| Crystal | Symmetry | Case | Method | V/N [Å³ per atom] | expt. |
|---|---|---|---|---|---|
| Ag2Bi2SeSF4 | Amm2 | - | HSE06 | 21.3 | - |
| SrHgF<sub>4</sub> | P4/mmm | - | LDA | 14.4 | - |
| CdI2-type vanadium diiodide | - | -3% uniaxial strain along [1-100] | MACE-MPA-0+D3(BJ) (machine-learned potential) | 31.9 | - |
| Nb3Rh | Pm-3n | - | LDA | 16.3 | volume = 16.73 Å³/atom (diffraction) |
| Cd<sub>3</sub>ZnSe<sub>4</sub> | R3m | at 2 GPa | HSE06 | 26.5 | - |
| VW2 | I4/mmm | - | PBEsol | 14.7 | - |
| Ni2PtMn | P4/mmm | - | r²SCAN | 12.6 | - |
| K<sub>2</sub>Y<sub>2</sub>SeS<sub>3</sub> | Cm | - | r²SCAN | 27.1 | - |